Calculated properties

TiHf2ZrS8 in #21, +3% uniaxial strain along [001]; hybrid DFT (HSE06); calculated minimum direct energy gap: 0.905 eV
GaB2N2P in #156; DFT (PBE); calculated minimum direct energy gap: 0.739 eV
TiLaKO4 in #129, at 5 GPa; AM05; calculated minimum direct energy gap: 2.664 eV [lab value: TiLaKO4 (P4/nmm) at ambient pressure: band gap = 4.09 eV (powder)]
WSSe, 2D form, -1.5% biaxial strain in its plane; hybrid DFT (HSE06); calculated minimum direct energy gap: 2.615 eV
VInCs4P4 in #23, +2.25% shear strain between [010] and [100]; r2SCAN0 (remark: doubtful: the step to a band edge, which was taken from another method's bands, may not hold here); calculated minimum direct energy gap: 2.269 eV
rhombohedral lanthanum gallate, +0.75% biaxial strain in the (0001) plane; DFT (PBEsol); calculated minimum direct energy gap: 3.653 eV [lab value: unstrained LaGaO3 (Pnma): band gap = 4.4 eV]
AlB2N3 in #8, -1% uniaxial strain along [001]; HSE06@PBE; calculated minimum direct energy gap: 4.577 eV
Sb2Te2Se, 2D form, +4% biaxial strain in its plane; HSE06@PBE; calculated minimum direct energy gap: 1.165 eV
cesium lead iodide in #221, on the lattice of CsPbBr3; HSE06@PBE; calculated minimum direct energy gap: 1.226 eV
In8TeSSe6 in #8, +1.6% biaxial strain in the (100) plane; r2SCAN+D3(BJ); calculated minimum direct energy gap: 0.546 eV
GaScYN3 in #156; WC; calculated minimum direct energy gap: 1.776 eV
Sn3Pb4Se7 in #166, -2% biaxial strain in the (0001) plane; vdW-DF; calculated minimum direct energy gap: 0.383 eV
Pb2Cd4S3Se3 in #156; hybrid DFT (HSE06); calculated minimum direct energy gap: 2.023 eV
GaAl4P4Sb in #8; HSE06@PBE; calculated minimum direct energy gap: 1.345 eV
Al4PAs2Sb in #25; DFT (PBEsol); calculated minimum direct energy gap: 0.847 eV
ZnAl2Se4 in Fd-3m; DFT (PBE); calculated minimum direct energy gap: 1.430 eV [lab value: ZnAl2Se4 (I-4): band gap = 3.52 eV (13 K, optical energy gap)]
Cd2SnZnO4 in Pmm2, -0.5% uniaxial strain along [001]; HSE06@PBE; calculated minimum direct energy gap: 2.376 eV
CdMg3O4, sheet; WC; calculated minimum direct energy gap: 2.639 eV
CdI2-type hafnium diselenide, -1% uniaxial strain along [11-20]; GW (G0W0@PBE); calculated minimum direct energy gap: 1.989 eV [lab value: unstrained HfSe2 (1T, P-3m1): smallest direct gap = 2.02 eV (reflectivity)]
lonsdaleite silicon, +3.6% biaxial strain in the (0001) plane, other dimensions held; GW (G0W0@LDA); calculated minimum direct energy gap: 1.022 eV [lab value: unstrained Si (Fd-3m): smallest direct gap = 3.5 eV (single crystal, approximate)]
InAlPAs in Pmm2, +3% shear strain between [100] and [001]; rSCAN; calculated minimum direct energy gap: 1.509 eV
indium phosphide, +1.2% shear strain between [110] and [001]; DFT (r2SCAN); calculated minimum direct energy gap: 0.987 eV [lab value: unstrained InP (sphalerite, F-43m): band gap = 1.35 eV (at Γ)]
aluminum antimonide; PBE+D3(BJ); calculated minimum direct energy gap: 1.612 eV [lab value: smallest direct gap = 2.22 eV (zincblende, 298 K, electroreflectance)]
TaNbO5 in Pmm2, -1% uniaxial strain along [001]; DFT (PBE); calculated minimum direct energy gap: 2.529 eV
fergusonite LaNbO4 in C2/c; HSE06@PBE; calculated minimum direct energy gap: 5.785 eV [lab value: band gap = 4.35 eV (monoclinic fergusonite, powder, UV-vis diffuse reflectance)]
Al2GaAs3 in #44, at 6 GPa; DFT (PBE); calculated minimum direct energy gap: 1.689 eV
Na4H3F in Pm-3m, -1% uniaxial strain along [110]; HSE06@PBE; calculated minimum direct energy gap: 5.897 eV
wurtzite aluminum arsenide; PBE+D3(BJ); calculated minimum direct energy gap: 1.798 eV [lab value: AlAs (zincblende, F-43m): smallest direct gap = 3.03 eV (300 K, excitonic gap, photoluminescence)]
Ge2N2O in #36; DFT (PBEsol); calculated minimum direct energy gap: 2.693 eV
In4Se3S in #156; GW (G0W0@PBE); calculated minimum direct energy gap: 0.964 eV
W2S3Se, 2D form, -1% biaxial strain in its plane; hybrid DFT (HSE06); calculated minimum direct energy gap: 2.387 eV
cubic perovskite CsCaF3 in Pm-3m; HSE06@PBE; calculated minimum direct energy gap: 9.405 eV